crystal	space group	case	method	remark	result	expt.
PdCu$_{4}$In	F-43m, cubic	neutral point defect $\mathrm{Pd_{In}}$, 24-atom simulation cell, with respect to the elemental phases	HSE06	doubtful: it includes the strain energy of another functional's geometry	defect formation enthalpy ΔH$_{f}$ 0.2 eV	-
Sc$_{2}$NiAs	-	film, in (010) orientation,, thickness t ≈ 9 Å (ordered-cell indices), Au substitution at the outermost Ni sites	PBEsol	-	WF 4.1 eV	-
RhCo	P4/mmm, tetragonal	(110) face, 9.2 Å slab	PBEsol+SOC	-	net magnetization 1.3 μB per atom	-
NaTaBr6	C2/m	sheet, 2 layers	PET-OMat-S+D3(BJ) (machine-learned potential)	-	energy of cleavage 0.2 J/m^2	-
CuGa$_{2}$Te$_{4}$	P-42m, tetragonal	neutral point defect $\mathrm{V_{Te}}$, 28 atoms per supercell	r2SCAN	-	average outward relaxation of the first-neighbor shell around the defect 0.610 Å; maximum displacement of a host atom from its unrelaxed position 0.654 Å	-
Ni$_{3}$InSnS$_{2}$	R-3m, rhombohedral	neutral point defect $\mathrm{Sn_{In}}$, 28-atom simulation cell, with respect to the elemental phases	HSE06	doubtful: it includes the strain energy of another functional's geometry	defect formation enthalpy ΔH$_{f}$ 0.4 eV	-
Sr2AuN	P21/m, #11	(110) slab, 8.9 Å film	HSE06	-	VBM depth below vacuum 2.3 eV	-
ordered Hf$_{1.5}$Zr$_{1.5}$GaO	Cm, monoclinic	-	r2SCAN	-	atomic volume 17 Å3/atom	-
CaVGe$_{3}$	P6$_{3}$/mmc, hexagonal	-	PBEsol	-	DOS within ~0.2 eV of E$_{F}$ 0.395 states/eV per atom	-
CoO$_{2}$	R-3m, rhombohedral	2D slab, 4-layer-thick film	rVV10	-	energy of cleavage 0.5 J/m^2	-
TiVO$_{3}$	P2$_{1}$/m, monoclinic	-	PBEsol	-	ΔH$_{f}$ -2.6 eV/atom	-
Pd$_{5}$InGe	P4/mmm, tetragonal	point defect $\mathrm{Li_{Pd}}$ (12-fold site), 1 out of 20	r2SCAN-L	doubtful: it includes the strain energy of another functional's geometry	energy of substitution -0.4 eV	-
Hf$_{4}$RuRh$_{3}$	I4/mmm, tetragonal	(100) face, 11.3 Å slab	PBEsol	-	DOS within ~0.2 eV of E$_{F}$ 0.606 states/eV per atom	-
FeCo4	I4/m	(100) surface, 9.4 Å film	HSE06	-	calculated E$_{g}$ 0.0 eV	-
BaSr2Hf3O9	P4/mmm	neutral Hf vacancy (site 2 of 2), 30-atom cell, from the pure elements	OFR2	doubtful: it includes the strain energy of another functional's geometry	defect formation enthalpy ΔH$_{f}$ 17.2 eV	-
YNi$_{3}$Si$_{2}$	P6$_{3}$/mmc, hexagonal	-	PET-OMat-S (machine-learned potential)	-	K$_{0}$ 136 GPa	-
BaTaSe$_{3}$	P6$_{3}$/mmc, hexagonal	(10-10) face, 18.4 Å slab	PBEsol	-	DOS within ~0.2 eV of E$_{F}$ 0.376 states/eV per atom	-
Fe2Pt2Pd5	C2/m	(001) surface, 7.8 Å film	EAM (force field)	-	specific surface energy 2.1 J/m^2	-
SrGaF$_{5}$	C2/c, monoclinic	-	HSE06	-	ΔH$_{f}$ -3.4 eV/atom	-
Cs$_{2}$K$_{2}$CdP$_{2}$	R-3m, rhombohedral	-	WC	-	calculated E$_{g}$ 0.9 eV	-
Ti$_{3}$V	Cmcm, orthorhombic	(110) face, 10.8 Å slab	PBEsol	-	specific surface energy 2.2 J/m^2	-
HgSnS	P3m1, trigonal	(11-20) face, 3.9 Å slab	PBEsol	-	electron affinity χ 3.8 eV	-
Hf2MoRu	P4/mmm	-	r2SCAN	-	lattice constant a 3.249 Å; cell length c 6.618 Å	-
BaLaAgS3	Cmcm	Br substituting for S (5-fold site), 1 in 18	HSE06	doubtful: it includes the strain energy of another functional's geometry	energy of substitution 0.9 eV	-
Rb$_{2}$ZrCl$_{4}$Br$_{2}$	I4/m, tetragonal	-	HSE06	-	calculated E$_{g}$ 4.6 eV	Rb2ZrCl4Br2 (alloy, Fm-3m): optical gap = 3.78 eV (optical band gap)
Mg3SiGe	Pmc21	-	r2SCAN	-	calculated E$_{g}$ 0.0 eV	-
Sc6Te3S2	C2	-	PET-OMat-S (machine-learned potential)	-	ΔH$_{f}$ -1.2 eV/atom	-
Sr$_{2}$P$_{2}$O$_{7}$	C2/m, monoclinic	(110) face, 11.4 Å slab	HSE06	-	specific surface energy 0.5 J/m^2	-
KNaO	Cmmm, orthorhombic	-	r2SCAN+D3(BJ)	doubtful: it includes the strain energy of another functional's geometry	excess enthalpy over a mechanical mixture of P42/mnm K$_{2}$O and P42/mnm Na$_{2}$O 15.98 meV atom⁻¹	-
LiInSe$_{2}$	R-3m, rhombohedral	-	PBEsol+D3	-	atomic volume 21 Å3/atom	-
HfTiGe	I4/mmm, tetragonal	-	r2SCAN	-	DOS within ~0.4 eV of E$_{F}$ 0.834 states/eV per atom	-
BaPt$_{2}$Sb$_{2}$	C2/m, monoclinic	(110) face, 9.5 Å slab	HSE03	-	DOS within ~0.2 eV of E$_{F}$ 0.441 states/eV per atom	-